Ba2Pt9Ag2Hg6 (R-3m), no spin
functional: DFT (r2SCAN)
modulus of rigidity (G): 39 GPa
Young's modulus E: 105 GPa

ordered K0.5Na0.5S (P63/mmc)
functional: r2SCAN+rVV10
magnetic moment per atom: 0.00 μB/atom

Li3Au (Fm-3m)
functional: DFT (PBE)
mass per unit volume: 5.79 g cm⁻³
decomposition energy ΔEd (compound minus competing phases): -20 meV/atom
crystal binding energy relative to isolated atoms: 2.38 eV atom⁻¹
density of states at the Fermi level: 0.34 per eV per atom

Cs2SnTe3 (C2/m)
functional: hybrid DFT (HSE06)
computed direct band gap: 1.74 eV

Sr2BiI (R-3m)
functional: DFT (r2SCAN)
formation energy: -1.48 eV atom⁻¹

TaRh3B (Pm-3m)
functional: DFT (r2SCAN)
computed Eg: 0.00 eV

BaCd(CO3)2 (R-3c)
functional: hybrid DFT (HSE06)
computed Eg: 5.42 eV

MnTiN (P4/nmm)
functional: DFT (r2SCAN)
atomic volume: 11.1 Å3/atom

Yb2U7O3N6 (I4/mmm)
functional: DFT (r2SCAN)
remark: the magnetic order is undecided
maximum local moment m_max: 1.65 μ_B
magnetisation μ0M: 0.00 T
absolute value of the spin polarization at EF: 0.0 %
energy gain of the FM state over the most stable alternative spin configuration: -2 meV per magnetic atom

BeGaBS4 (I-4)
functional: DFT (r2SCAN)
atomic volume: 16.9 Å3/atom

Pd12Te5 (I4/m)
functional: DFT (r2SCAN)
mass per unit volume: 10.38 g cm⁻³
decomposition energy ΔEd (compound minus competing phases): 22 meV/atom
crystal binding energy relative to isolated atoms: 3.84 eV atom⁻¹
density of states at the Fermi level: 0.49 per eV per atom

Lu2NiMnO6 (P21/c)
functional: r2SCAN+U fit to orders, mean field
TC^MFA (total-energy mapping): 126 K

LaMnO3 (R-3c)
functional: r2SCAN+U
magnetic moment per atom: 0.80 μB/atom

Ba2BiInS5 (Cmc21)
functional: DFT (PBE)
formation energy: -1.28 eV atom⁻¹

LaBe2H7 (Pa-3)
functional: DFT (r2SCAN)
formation energy: -0.29 eV atom⁻¹

Fe2WO6 (I41/amd)
functional: DFT (PBE)
maximum local moment m_max: 3.15 μ_B
magnetisation μ0M: 0.00 T
energy gain of the FM state over the most stable alternative spin configuration: -604 meV per magnetic atom

CdAl2SeS3 (P21)
functional: hybrid DFT (HSE06)
computed Eg: 3.54 eV

CaLa2Cu2O6 (I4/mmm)
functional: DFT (r2SCAN)
mass per unit volume: 6.40 g cm⁻³
decomposition energy ΔEd (compound minus competing phases): 9 meV/atom
crystal binding energy relative to isolated atoms: 5.71 eV atom⁻¹

Na3Sb (Cmcm)
functional: DFT (PBE)
computed Eg: 0.00 eV
lab value: Na3Sb (hexagonal, P63/mmc): band gap = 1.1 eV (n-type photocathode)

HgIrF6 (R-3)
functional: DFT (r2SCAN)
computed direct band gap: 0.44 eV

Ni6SiSe4 (I4/mmm)
functional: r2SCAN+rVV10
remark: the magnetic order is undecided
maximum local moment m_max: 0.79 μ_B
magnetisation μ0M: 0.00 T
absolute value of the spin polarization at EF: 0.0 %
energy gain of the FM state over the most stable alternative spin configuration: -3 meV per magnetic atom

GdBiF6 (Amm2)
functional: DFT (r2SCAN)
remark: the magnetic order is undecided
maximum local moment m_max: 6.89 μ_B
magnetisation μ0M: 0.78 T
energy gain of the FM state over the most stable alternative spin configuration: 0.0 meV per magnetic atom

HgMoO4 (C2/c)
functional: hybrid DFT (HSE06)
computed Eg: 3.56 eV

Sb2Te2S (P-3m1)
functional: hybrid DFT (HSE06)
computed Eg: 0.54 eV

tetradymite-type Bi2Te2Se (R-3m)
functional: hybrid DFT (HSE06)
computed Eg: 0.71 eV
lab value: band gap = 0.3 eV (kawazulite, rhombohedral tetradymite-type, single crystal, 295 K, infrared reflectance with Kramers-Kronig analysis)

TiNbIn2 (P4/mmm)
functional: DFT (r2SCAN)
mass per unit volume: 8.05 g cm⁻³
crystal binding energy relative to isolated atoms: 4.15 eV atom⁻¹
density of states at the Fermi level: 0.50 per eV per atom

FeTi4(PO4)6 (R-3)
functional: r2SCAN+U
mass per unit volume: 3.08 g cm⁻³
decomposition energy ΔEd (compound minus competing phases): -6 meV/atom

C2N2S3 (Pnma)
functional: r2SCAN+D4
mass per unit volume: 1.85 g cm⁻³
decomposition energy ΔEd (compound minus competing phases): 452 meV/atom

SiP2 (P2)
functional: r2SCAN+rVV10
formation energy: 0.02 eV atom⁻¹

N4H9I3 (R3m)
functional: r2SCAN+D4
magnetic moment per atom: 0.00 μB/atom

TiV2O5 (Cc)
functional: r2SCAN+U
mass per unit volume: 4.54 g cm⁻³
lab value: TiV2O5 (berdesinskiite, C2/c): density = 4.536 g/cm³ (from X-ray cell)

LaThI6 (I4/m)
functional: hybrid DFT (HSE06)
computed direct band gap: 0.85 eV